First-principles data

With r2SCAN meta-GGA, we obtain for CaNiGe2 (Cmcm) a shear modulus of 43 GPa and a Young's modulus of 110 GPa.

With HSE06+D3, we obtain for trigonal Cd₂ZnO₃ (P3̄m1, trigonal) a theoretical band gap of 1.36 eV.

Calculations on cubic Ba₈Y₃BiSb₄O₂₄ (Pm3̄m, cubic) with r2SCAN+rVV10 yield a magnetic moment of 0.00 μB/atom.

With r2SCAN+D4, we obtain for the (041) face of orthorhombic TiTe₅ (Cmcm, orthorhombic) a surface energy of 0.22 J/m2.

Calculations on neutral Vac_Zn in tetragonal ZnAl₂S₄ (zinc thioaluminate) (I4̄, tetragonal) (in the zinc-rich limit) with r2SCAN meta-GGA yield a formation energy of 4.74 eV.

With r2SCAN meta-GGA, we obtain for K2CuTaO4 (P4/mmm) a theoretical band gap of 1.96 eV.

With r2SCAN+U, we obtain for orthorhombic Cr₅O₁₂ (Pbcn, orthorhombic) a volume of 11.9 Å³/atom.

Calculations on X2-LSO (C2/c, monoclinic) with HSE06 hybrid DFT yield a theoretical band gap of 6.32 eV. Experimentally, it has an optical gap of 6.6 eV (8 K).